Compound, Space group, Method, Remark, Result, experiment
YNb2Mo2Fe8, P6/mmm, DFT-r2SCAN, -, crystal density 8.10 g/cc; cohesive energy Ec 5.02 eV atom⁻¹; electronic density of states at the Fermi level N(EF) 0.812 per eV per atom, -
potassium peroxide (K2O2), "I4_1/acd, tetragonal", DFT-PBE, -, cell volume per atom 20.0 A^3/atom, K2O2 (Cmce): volume = 19.10 Å³/atom (diffraction)
Mn2TiAl, Fm-3m, DFT-r2SCAN, -, cell volume per atom 13.4 A^3/atom, -
Cs2In3, "I4/mmm, tetragonal", DFT-r2SCAN, -, bulk modulus B0 18 GPa, -
cubic perovskite barium metasilicate, "Pm-3m, cubic", DFT-HSE06, -, calculated electronic band gap 3.16 eV, -
Ra2AcNbO6, R-3, DFT-HSE06, -, calculated smallest direct gap 4.71 eV; crystal density 8.39 g/cc; energy above the lowest-energy combination of other phases 15 meV per atom, -
Be2B, P-62m, DFT-PBE, -, formation energy from the elements 0.16 eV atom⁻¹, "Be2B (Fm-3m): formation enthalpy = -16.7 kcal/mol, or -0.241 eV/atom (298 K)"
germylsodium (NaGeH3), "R3m, rhombohedral", DFT-HSE06, -, calculated electronic band gap 3.09 eV, -
Rb3PdH5, "P4/mbm, tetragonal", DFT-PBE, -, formation energy from the elements -0.25 eV atom⁻¹, -
PbAuI3, "C2/m, monoclinic", DFT-r2SCAN, -, formation energy from the elements -0.44 eV atom⁻¹, -
GdCu2BSe4, "P3_121, trigonal", r2SCAN+rVV10, the magnetic order is undecided, largest atom-resolved magnetic moment 7.00 μB; magnetic polarization J 0.00 T; energy gain of the FM state over the most stable alternative spin configuration -2 meV per magnetic atom, -
Fr2KYCl6, "I4/m, tetragonal", DD-r2SCANH with spin-orbit coupling, -, Eg^dir − Eg (DD-r2SCANH) 0.01 eV, -
LiGa2BrCl6, "C2, monoclinic", r2SCAN+rVV10, -, cell volume per atom 27.7 A^3/atom, -
Th2AsN2, C2/m, DFT-r2SCAN, -, cell volume per atom 22.1 A^3/atom, -
NiTiS3, C2/m, DFT-r2SCAN, -, cell volume per atom 17.2 A^3/atom, -
ZnCoO2, "Pna2_1, orthorhombic", r2SCAN+U, -, largest atom-resolved magnetic moment 2.47 μB; magnetic polarization J 0.00 T; energy gain of the FM state over the most stable alternative spin configuration -27 meV per magnetic atom, -
B2 KCl, Pm-3m, DFT-r2SCAN, -, crystal density 2.31 g/cc; energy above the lowest-energy combination of other phases 49 meV per atom; cohesive energy Ec 3.26 eV atom⁻¹, "KCl (Fm-3m): cohesive energy = 3.24 eV per atom; KCl (cubic, Fm-3m): density = 1.984 g/cm³ (specific gravity)"
PbMoTeO6, "P-42_1m, tetragonal", DFT-HSE06, -, calculated smallest direct gap 3.62 eV; calculated band gap with SOC 3.28 eV, -
NaZn4AsP2, "R-3m, rhombohedral", r2SCANh, -, formation energy from the elements -0.41 eV atom⁻¹, -
YPdAs, "P-62m, hexagonal", DFT-PBE, -, magnetic moment per atom 0.00 μB/atom, -
La2MgSnO6, "P2_1/c, monoclinic", DFT-r2SCAN, -, cell volume per atom 13.0 A^3/atom, -
Mn2RhPt2, "I4mm, tetragonal", DFT-PBE, -, calculated electronic band gap 0.00 eV, -
Cs3CdBr5, "I4/mcm, tetragonal", DFT-PBE, -, magnetic moment per atom 0.00 μB/atom, -
CoRhTe2I2, "Cm, monoclinic", DFT-HSE06, -, calculated smallest direct gap 1.70 eV, -